Calculated properties

The (101) surface of L10 VIr (P4/mmm) (4.4 Å film) was studied in PBEsol, where its surface energy per unit area equals 2.58 J m⁻².
A sheet of Pd2S3 (Pmmn) (2 layers) was studied in HSE06+D3, where its valence band maximum below the vacuum level equals 5.68 eV.
Within HSE06, the (111) surface plane of cubic Mg8SiSn3 (Pm-3m) (7.7 Å film) is found to have a theoretical min. direct gap of 0.850 eV.
Within r2SCAN, the (101) surface plane of tetragonal VPt3Zn2 (P4/mmm) (10.7 Å film) is found to have an average distance from each atom to its closest neighbor of 2.575 Å, a geometric slab thickness excluding atomic radii of 10.34 Å and a closest atom–atom distance of 2.505 Å.
Within PBEsol, Cs2AlF5 (P4/mmm) is found to have a Voigt–Reuss–Hill shear modulus of 15.59 GPa, a polycrystalline Young's modulus (Hill) of 39.34 GPa, a second-order elastic constant C11 of 48.40 GPa, a second-order elastic constant C12 of 5.80 GPa, a second-order elastic constant C13 of 18.26 GPa and a second-order elastic constant C33 of 80.12 GPa.
Within PBEsol, orthorhombic PtGeSe (Pca21) is found to have a formation energy from the elements of -0.60 eV per atom.
Within HSE03, the (11-20) surface plane of trigonal SrRhO6At (P312) (5.4 Å film) is found to have a theoretical min. direct gap of 2.163 eV.
Within PBEsol, a Ca(La) center in tetragonal La4AgGa (P4/mcc) (1 in 16) is found to have a DOS near EF (about ±0.4 eV) of 1.234 states/eV per atom.
Within optPBE-vdW, the (100) surface of Ag3AsS4 (I-42m) (14.1 Å film) (remark: doubtful: it includes the strain energy of another functional's geometry) is found to have a surface energy per unit area of 0.42 J m⁻².
Within HSEsol, YGaAl2 (P4/mmm) is found to have a theoretical E_gap of 0.00 eV.
orthorhombic LaYCo2 (Amm2) was studied in r2SCAN, where its cell length a equals 3.903 Å, its b-axis lattice constant equals 4.137 Å, its lattice constant c equals 10.58 Å, its D_calc equals 6.720 g cm⁻³, its average distance from each atom to its closest neighbor equals 2.583 Å and its closest atom–atom distance equals 2.243 Å.
Within r2SCAN, the (10-10) surface of RbTlI2 (R-3m) (4.3 Å film) is found to have an electron affinity χ of 3.46 eV.
Within PBEsol, an Ag(Pb) center in tetragonal Cs2PbCrCl6 (I4/m) (1 in 4) is found to have a substitution energy of 0.66 eV.
The (101) surface of SrRuGa (P4/nmm) (3.8 Å film) was studied in PBEsol, where its surface energy per unit area equals 1.12 J m⁻².
The (100) surface plane of tetragonal cesium silver bismuth chloride (Cs2AgBiCl6) (I4/m) (11.3 Å film) was studied in HSE06, where its theoretical min. direct gap equals 2.857 eV.
Within HSE06, N substituting for O in Ba2RuInO6 (Fm-3m) (1 in 18) (remark: not the ground state) is found to have a theoretical largest eigenvalue gap in the neighborhood of the Fermi level of 1.740 eV, a theoretical energy gap between occupied and unoccupied states of 1.740 eV, a M_tot per cell of 6 μ_B and a largest atomic spin magnetic moment of 1.812 μ_B.
Within PBEsol, a Si(Ga) center (site 1 of 3) in orthorhombic InGa5P4As2 (C222) (1 in 10) (remark: doubtful) is found to have a substitution energy of 1.24 eV.
A Mo(Cr) center in tetragonal CrPd2Au (P4/mmm) (1 in 8) was studied in r2SCAN+rVV10, where its DOS near EF (about ±0.4 eV) equals 0.743 states/eV per atom, its degree of spin polarisation around EF equals 66.01 %, its M_tot per cell equals 26.82 μ_B and its largest atomic spin magnetic moment equals 3.728 μ_B.
Within r2SCAN, the (010) surface plane of monoclinic CuAlSeTe (Cc) (16.3 Å film) is found to have an electron affinity χ of 4.11 eV.
Within r2SCAN, cubic copper aluminate (CuAl2O4) (Fd-3m) is found to have a DOS near EF (about ±0.4 eV) of 0.425 states/eV per atom, a degree of spin polarisation around EF of -96.56 % and a largest atomic spin magnetic moment of 0.666 μ_B.
Within r2SCAN, orthorhombic Hf2Zr4Sn2Ge (Amm2) is found to have an average distance between Zr and its 11 nearest neighbours of 3.164 Å.
A (10-10) thin film of TaW6 (about 10 Å thick ({541} on the underlying cubic axes), with Nb for the outermost W) was studied in HSE06, where its theoretical E_gap equals 0.00 eV.
The (0001) surface plane of trigonal Fe7Ni2 (P-3m1) (7.3 Å film) was studied in PBEsol, where its workfunction equals 4.14 eV.
Within PBEsol, Nb2Rh (I4/mcm) (remark: without LO-TO splitting) is found to have a highest phonon wavenumber at q = 0 (without LO–TO splitting) of 316 cm-1.
ilmenite-type LiNbO3 (R-3) was studied in r2SCAN, where its cell length a equals 5.204 Å and its lattice constant c equals 14.17 Å. When it is measured, a = 5.212, c = 14.356 Å (powder, Powder X-ray Rietveld refinement).
Within PET-OMat-S (machine-learned potential), a neutral V(Mo) center (next to 2 S and 4 Se) in monoclinic NbMo3S3Se5 (Cm) (24-atom cell, from the pure elements) (remark: doubtful: it includes the strain energy of another functional's geometry) is found to have a formation energy E_f of 5.19 eV.
Ti substituting for Co in CoPt3 (Pm-3m) (25% Ti) was studied in LDA, where its DOS near EF (about ±0.4 eV) equals 1.326 states/eV per atom, its degree of spin polarisation around EF equals -40.26 %, its M_tot per cell equals 8.183 μ_B and its largest atomic spin magnetic moment equals 1.867 μ_B.
A Ni(Pd) center in CdI2-type palladium ditelluride (1 in 9) was studied in r2SCAN, where its cell length a equals 4.049 Å, its lattice constant c equals 5.237 Å, its average distance from the dopant site to its 6 nearest neighbors equals 2.608 Å and its ΔV/V (per-atom volumes) equals -0.695 %.
Ti2MoCu (P4/mmm) was studied in PBEsol, where its Debye temperature from elastic constants equals 348.4 K.
Within PBEsol, a F(O) center (5-fold site) in monoclinic Sr2ZnTeO6 (C2/m) (1 in 24) is found to have a substitution energy of -0.37 eV.
Within HSE06, a neutral V(Cu) center in cubic SrCu3O4 (Pm-3n) (32-atom cell, from the pure elements) (remark: doubtful: it includes the strain energy of another functional's geometry) is found to have a formation energy E_f of 0.55 eV.
Within PET-OMat-S (machine-learned potential), tetragonal FeRhPd (P4/nmm) is found to have a K0 of 273 GPa.